monoclinic Si3GeC2 (Cc, No. 9), (010) facet, t_film = 5.0 Å / DFT (PBE) / vacuum work function 5.05 eV
rhombohedral HfTaSi2 (R-3m, No. 166), (11-20) facet, t_film = 3.7 Å / DFT (PBE) / vacuum work function 4.37 eV
tetragonal lanthanum carbide, (110) facet, t_film = 13.8 Å / optB88-vdW / vacuum work function 2.42 eV
stannic sulfide (SnS2), Br-for-S substitution in a sheet, 1 out of 24 / PBE+D3(BJ) / vacuum work function 5.45 eV
Si3C, (11-20) film, ca. 8 Å thick, outermost silicon exchanged for germanium / DFT (PBEsol) / vacuum work function 4.46 eV
tetragonal ferrous selenide (FeSe) (P4/nmm, No. 129), sheet, 4-layer slab / DFT-LDA (remark: doubtful) / vacuum work function 4.60 eV [experimental value: FeSe (P4/nmm): work function = 5.05 eV (on the (001) face, by laser photoemission, on a cleaved crystal)]
trigonal Cu2GaAl2 (P3m1, No. 156), (11-20) facet, t_film = 4.1 Å / rev-vdW-DF2 / vacuum work function 4.53 eV
orthorhombic SnMoS4 (Pmmn, No. 59), sheet, 2-layer slab / r²SCAN+rVV10 / vacuum work function 6.10 eV
tetragonal TiRu2Cu (P4/mmm, No. 123), (110) facet, t_film = 8.7 Å / DFT (PBE) / vacuum work function 4.14 eV
PtNiSi2, (110) film, ca. 9 Å thick, outermost nickel exchanged for cobalt / DFT (PBEsol) / vacuum work function 5.02 eV
breithauptite (NiSb) (P63/mmc), (10-10) surface, 13.6 Å film / DFT-LDA / vacuum work function 4.69 eV
ZrIr3, (111) film, about 9 Å thick, with Ru for the outermost Ir / DFT (PBE) / vacuum work function 4.44 eV